Calculated properties

formula	space group	case	method	result	observed
tetragonal Li8MgNi	P4/nmm	-	r2SCAN meta-GGA	ΔH_f 0.01 eV per atom	-
Mg5Pd6Si	Cmmm	(010) surface	RPBE	DFT-RPBE adsorption energy E_ads of H -0.29 eV	-
monoclinic Ge2SiO6	C2/m	-	r2SCAN+rVV10	volumetric mass density 5.45 g/cm3; energy above the convex hull of competing phases 103 meV per atom; atomization energy per atom 5.49 eV per atom	-
rhombohedral Sc4C2SBr	R-3m	-	r2SCAN meta-GGA	magnetization M 0.00 μB/atom	-
trigonal BaSi2	-	-	r2SCAN meta-GGA	volumetric mass density 4.20 g/cm3; energy above the convex hull of competing phases 32 meV per atom; atomization energy per atom 4.21 eV per atom; electronic density of states at the Fermi level N(E_F) 0.27 per eV per atom	density = 4.26 g/cm³ (high-pressure form, EuGe2 type)
tetragonal Ba5As3O	I4/mcm	-	r2SCAN+rVV10	G 23 GPa; modulus of elasticity in tension 56 GPa	-
tetragonal NbPt5Si2	P4/mcc	(101) surface	r2SCAN+rVV10	WF 4.98 eV	-
rhombohedral TlBiTe2	R-3m	-	r2SCAN+rVV10	mean atomic volume 34.8 Å³ per atom	-
orthorhombic Rb2PbTe2	Ibam	(010) surface	r2SCAN meta-GGA	surface energy per unit area 0.14 J/m^2	-
orthorhombic Ba4Nb14O23	Cmmm	-	r2SCAN meta-GGA	elongation of the Wulff shape 1.22; flatness of the equilibrium crystal shape 1.26; relative area of the most exposed facet family in the Wulff construction 27 %; average surface energy γ_avg of the Wulff particle 1.21 J/m^2; 5 nm particle formation energy -2.609 eV per atom; ECS sphericity 0.86	-
tetragonal CsLiPt8Cd2In13	P4/nmm	-	r2SCAN+rVV10	mean atomic volume 21.8 Å³ per atom	-
cubic TlAg3Al4O12	Im-3	-	r2SCAN meta-GGA	calculated VBM–CBM gap 1.29 eV	-
monoclinic VW6MnZn8Al16	Pm	-	r2SCAN+rVV10	largest atom-resolved magnetic moment 2.82 μB; μ_0M 0.00 T; absolute spin polarisation at the Fermi level 0.00 %; energy of the lowest non-ferromagnetic order relative to the ferromagnetic state -47 meV per magnetic atom	-
monoclinic Al2Te3	P21/c	-	r2SCAN+D4	bulk modulus B 17 GPa	-
rhombohedral Li3Sr2Bi	R-3m	-	r2SCAN+rVV10	calculated VBM–CBM gap 0.00 eV	-
Cu2ZnSiSe4	Pna21	-	HSE06 hybrid DFT	calculated direct band gap 2.01 eV; calculated electronic band gap E_g with SOC included 1.95 eV; volumetric mass density 5.17 g/cm3; energy above the convex hull of competing phases -18 meV per atom	Cu2ZnSiSe4 (orthorhombic wurtz-stannite, Pmn21): density = 5.25 g/cm³ (calculated from X-ray cell); Cu2ZnSiSe4 (wurtz-stannite, Pmn21): smallest direct gap = 2.35 eV (300 K), band gap = 2.2 eV (indirect, E parallel to c, extrapolated to 0 K)
tetragonal Y4SbTe4	I4/m	-	GGA-PBEsol	mean atomic volume 30.8 Å³ per atom	-
rhombohedral SrZr4C3N2	R-3m	-	r2SCAN meta-GGA	mean atomic volume 13.7 Å³ per atom	-
orthorhombic HfTaN3	Ibca	-	r2SCAN meta-GGA	mean atomic volume 12.1 Å³ per atom	-
cubic K2W3S4	Pm-3m	-	r2SCAN meta-GGA	magnetization M 0.00 μB/atom	-
Y-124 (Ba2YCu4O8)	-	(061) surface	r2SCAN meta-GGA	WF 4.66 eV	-
hexagonal Hf3N	P6322	-	r2SCAN meta-GGA	G 86 GPa; modulus of elasticity in tension 219 GPa	-
triclinic IrTa7Nb7ReO40	P1	-	r2SCANh	calculated VBM–CBM gap 2.19 eV	-
tetragonal Pt3Au	P4/mmm	(001) surface	r2SCAN meta-GGA	surface energy per unit area 1.05 J/m^2	-
La4Ge3	I-43d	(321) surface	r2SCAN+rVV10	surface energy per unit area 1.15 J/m^2	-
trigonal Ag2GaAl2C	P-3m1	(01-15) surface, slab: large	RPBE	DFT-RPBE adsorption energy E_ads of O -0.78 eV	-
cubic TaRe	Pm-3m	(211) surface	r2SCAN meta-GGA	WF 4.11 eV	-
trigonal ScTe2	P-3m1	(0001) surface	r2SCAN+D4	surface energy per unit area 0.17 J/m^2	-
tetragonal ScHfVSiO8	I-4m2	-	TASK	calculated E_g^dir − E_g (TASK) 0.00 eV	-
tetragonal GaS2	P-4m2	(001) surface	optB86b-vdW	WF 6.55 eV	-
monoclinic SnSe2	C2/m	(20-1) surface	r2SCAN+rVV10	VBM depth below vacuum 5.72 eV	-
monoclinic Li8Ca5MgSi4N12	C2/m	-	an estimate of Ce³⁺'s light (PBEsol ΔSCF and a learned potential's force constants)	estimated Stokes shift for trivalent cerium 0.24 eV; estimated PL linewidth of each Ce(III) doublet component at room temperature 198 meV	-